DFT results

TiSi3C4 (space group Amm2) by PET-OMAD-S (machine-learned potential) → volume 11.0 Å³ per atom
PtRu (space group Pm3̄m) by rSCAN → volume 14.8 Å³ per atom
GaReSi (space group P4/nmm) by SOGGA11 → volume 14.3 Å³ per atom
Hf₃Se₄Te₂ (space group P3̄m1) by r²SCAN+D3(BJ) → volume 27.1 Å³ per atom
YCaSeS (space group R3m) by DFT (PBEsol) → volume 22.4 Å³ per atom
Ga₅As₄Sb (space group I4̄m2) by DFT (PBEsol) → volume 23.8 Å³ per atom
Si3C (space group C2/m), +0.75% biaxial strain in the (001) plane by DFT-LDA → volume 14.6 Å³ per atom
BaB₂HfO₆ (space group R3̄), -1% uniaxial strain along [11-20] by MACE-MPA-0+D3(BJ) (machine-learned potential) → volume 13.1 Å³ per atom [lab value: unstrained BaB2HfO6 (R3c): volume = 13.00 Å³/atom (295 K, diffraction)]
antiperovskite Co₃ZnN by MACE-MPA-0 (machine-learned potential) → volume 10.4 Å³ per atom
Cd₅MgS₂Te₄ (space group P3m1), at 6 GPa by optB88-vdW → volume 29.0 Å³ per atom
InAl4N2As3 (space group I-4m2) by rVV10 → volume 18.5 Å³ per atom
AgCs₂Cl₇ (space group I4/mmm) by DFT (PBEsol) → volume 29.7 Å³ per atom
Ga₂InNi₃Ti₃ (space group Amm2) by DFT (r2SCAN) → volume 14.4 Å³ per atom
AlBAs₂ (space group R3m), -1% biaxial strain in the (0001) plane by DFT (PBEsol) → volume 17.9 Å³ per atom
D022 Ni₃V by optB88-vdW → volume 11.2 Å³ per atom [lab value: volume = 11.31 Å³/atom (diffraction)]
TaNO (space group C2/m), -1.2% biaxial strain in the (100) plane by DFT (PBEsol) → volume 13.2 Å³ per atom [lab value: unstrained TaNO (C2/m): volume = 13.51 Å³/atom (diffraction)]
TeSe₂ (space group R3̄m), +3% biaxial strain in the (0001) plane by rev-vdW-DF2 → volume 29.0 Å³ per atom
AuTi₃ (space group P4/mmm), +2% biaxial strain in the (001) plane by EAM (force field) (remark: doubtful: it relaxed to a cell whose proportions differ from the given one's by over 8%) → volume 18.1 Å³ per atom [lab value: unstrained AuTi3 (Pm-3m): volume = 17.83 Å³/atom (diffraction)]
InSbO₃ (space group R3m), at 3 GPa by MS-B86bl → volume 15.8 Å³ per atom
PbBaTe₂ (space group R3̄m) by rMS-RPBEl → volume 40.0 Å³ per atom
ReMoTiS₆ (space group Cm), at 1.5 GPa by r²SCAN+rVV10 → volume 17.5 Å³ per atom
AlGa₅P₄As₂ (space group P3m1), -1% uniaxial strain along [11-20] by DFT (r2SCAN) → volume 21.3 Å³ per atom
hexagonal InGaO3 (space group P63/mmc), +1.6% biaxial strain in the (11-20) plane by optPBE-vdW → volume 12.3 Å³ per atom [lab value: unstrained InGaO3 (P63/mmc): volume = 11.42 Å³/atom (diffraction)]
AlGa₂Ti (space group I4/mmm) by PET-OMat-S (machine-learned potential) → volume 15.7 Å³ per atom